How well do first-principles methods describe C8H32N4O16P4 (I-4)?

### Lattice constant a
| source | value | notes |
|---|---|---|
| r2SCAN+D3(BJ) | 10.52 Å | calculated |
| experiment | 10.746 Å | diffraction structure refinement |

### Lattice constant c
| source | value | notes |
|---|---|---|
| r2SCAN+D3(BJ) | 10.02 Å | calculated |
| experiment | 10.071 Å | diffraction structure refinement |